[DFT-PBEsol] Pd6Sn2Si (space group P-62m), (10-10) surface, 6.0 Å film: DOS near E_F (about ±0.2 eV) = 0.331 states/eV per atom
[DFT-r2SCAN] Al₃In₂P₅ (space group I4̄m2, #119): unit-cell parameter a = 3.988 angstrom, unit-cell parameter c = 28.30 angstrom
[r2SCAN+D3(BJ)-ATM] Li₃ClI₂ (space group Imm2, #44), selenium-on-iodine substitution (Se_I), 1/10 substitution (remark: doubtful: it includes the strain energy of another functional's geometry): substitutional energy = 2.24 eV
[r2SCAN-L] PtHfGe(101̄0) (space group P6̄2m, #189), thickness t = 17.4 Å (remark: doubtful: it includes the strain energy of another functional's geometry): surface energy σ = 2.01 J/m2
[DFT (LDA)] Zn₃CdMgTe₅(100) (space group Imm2, #44), thickness t = 6.6 Å: conduction band minimum below the vacuum level = 3.82 eV
[DFT-PBEsol] V₂Nb₃N₅ (space group P6̄m2, #187), neutral nitrogen vacancy defect (Va_N) (next to 3 Nb and 3 V), periodic cell with 40 atoms: DOS near E_F (about ±0.4 eV) = 0.323 states/eV per atom
[DFT (LDA)] Heusler GaNi₂Nb: DOS near E_F (about ±0.2 eV) = 0.612 states/eV per atom, mean magnitude of the group velocity on the Fermi surface = 3.256 10⁵ m/s
[r2SCAN+D3(BJ)-ATM] Zn₃PtY₃Si₂(101̄0) (space group P6̄2m, #189), thickness t = 5.9 Å: surface energy σ = 1.66 J/m2
[BEEF-vdW] Ga₂Te₅ (space group C2/m, #12), neutral gallium vacancy defect (Vac_Ga), periodic cell with 35 atoms: calculated largest spacing between adjacent energy levels near the Fermi level = 0.284 eV, calculated energy separation between the highest filled and lowest empty states = 0.000 eV; vs expt.: Ga2Te5 (I4/m): smallest direct gap = 1.36 eV (film, optical absorption corrected for scattering)
[optB88-vdW] Zr₆C₅ (space group C2/m, #12): DOS near E_F (about ±0.4 eV) = 0.293 states/eV per atom
[DFT-r2SCAN] Zn₄Pt₅W(101) (space group P4/mmm, #123), thickness t = 5.5 Å: DOS near E_F (about ±0.2 eV) = 0.398 states/eV per atom
[PET-OMat-S (machine-learned potential)] L12 Rh₃Ta, palladium-on-tantalum substitution (Pd_Ta), 1/8 substitution: substitutional energy = 3.21 eV
[LDA+U] Ba, slab cut parallel to the (0001) plane, t ≈ 14 Å, outermost Ba atoms replaced with Eu (remark: doubtful): DOS near E_F (about ±0.2 eV) = 1.383 states/eV per atom
[DFT-HSE06] Sn₃GeSi₂ (space group I4̄m2, #119), neutral interstitial tin (Snᵢ), periodic cell with 30 atoms: calculated largest spacing between adjacent energy levels near the Fermi level = 0.653 eV, calculated energy separation between the highest filled and lowest empty states = 0.653 eV
[DFT-r2SCAN] TlNO2 (space group P3121), (10-10) surface, 15.9 Å film: IP = 5.51 eV
[DFT-r2SCAN] cubic perovskite SrSiO₃, rhenium-on-silicon substitution (Re_Si), 1/8 substitution (remark: doubtful): largest on-site spin moment = 1.605 μB
[PET-OMat-S (machine-learned potential)] SnGa₃Pd₄Ca₂ (space group P4̄m2, #115), neutral gallium vacancy defect (Vac_Ga) (4-fold site), 30-atom supercell, referenced to the pure elements: E_form = 1.03 eV
[DFT-r2SCAN] Ni₄Pt (space group I4/m, #87): volume per atom = 11.6 A^3/atom
[HISS] Ag₂CaGeF₈(010) (space group Cmmm, #65), thickness t = 7.6 Å (remark: doubtful: it includes the strain energy of another functional's geometry): surface energy σ = 0.06 J/m2
[AM05] Al₂Pd (space group Fm3̄m, #225), silver-on-palladium substitution (Ag_Pd), 1/8 substitution (remark: doubtful: it includes the strain energy of another functional's geometry): substitutional energy = 1.58 eV
[DFT-r2SCAN] Zn₃Pt(100) (space group I4/mmm, #139), thickness t = 7.5 Å: average nearest-neighbor distance ⟨d_NN⟩ = 2.596 angstrom, slab thickness between the outermost nuclei = 5.723 angstrom, minimum nearest-neighbour distance = 2.566 angstrom
[DFT-HSE06] InRbCs₂I₄ (space group P2/m, #10), neutral indium vacancy defect (Vac_In), periodic cell with 32 atoms: calculated largest spacing between adjacent energy levels near the Fermi level = 3.242 eV, calculated energy separation between the highest filled and lowest empty states = 0.000 eV, net spin magnetization integrated over the cell = 1 μB, largest on-site spin moment = 0.170 μB
[DFT-r2SCAN] Hf2Ti4In2C (space group I4/mmm), (101) surface, 9.8 Å film (remark: doubtful: the cells may differ in a second way, such as a distortion that only some of them made, so their differences needn't come from the stated change): surface energy σ = 1.74 J/m2
[DFT (LDA)] 21R-SiC, bismuth-on-silicon substitution (Bi_Si) (site 2 of 7), with 14.3% bismuth: net spin magnetization integrated over the cell = 0.995 μB, largest on-site spin moment = 0.707 μB
[LDA (VWN)] Mg2CdHf3N6 (space group P31m) (remark: doubtful: it includes the strain energy of another functional's geometry): mixing energy relative to MgHfN₂ and CdHfN₂ in the P3m1 structure = -5.144 meV atom⁻¹
[DFT-r2SCAN] YRuO3 (space group Pnma), (100) surface, 5.8 Å film: net spin moment = 0.20 μ_B/atom
[DFT-PBEsol] In₄Mg₆Ca (space group P6̄m2, #187), zinc-on-indium substitution (Zn_In) (6-fold site), 1/12 substitution: DOS near E_F (about ±0.4 eV) = 0.361 states/eV per atom
[DFT-HSE06] CuYMgP₂(112̄0) (space group P3m1, #156), thickness t = 12.0 Å: average nearest-neighbor distance ⟨d_NN⟩ = 2.500 angstrom, slab thickness between the outermost nuclei = 10.21 angstrom, minimum nearest-neighbour distance = 2.347 angstrom
[DFT-HSE06] NiIrSi(110) (space group F4̄3m, #216), thickness t = 15.4 Å: DOS near E_F (about ±0.2 eV) = 0.388 states/eV per atom
[DFT-PBEsol] rock-salt SrS: volume per atom = 26.7 A^3/atom; vs expt.: volume = 27.27 Å³/atom (diffraction)
[DFT-HSE06] Sc2SeS (space group P63/mmc), neutral Se vacancy, 32-atom cell, from the pure elements (remark: doubtful: it includes the strain energy of another functional's geometry): E_form = 4.43 eV
[PBEsol+D3(BJ)] Zn₂Au₂Sr (space group I4/mmm, #139): DOS near E_F (about ±0.2 eV) = 0.411 states/eV per atom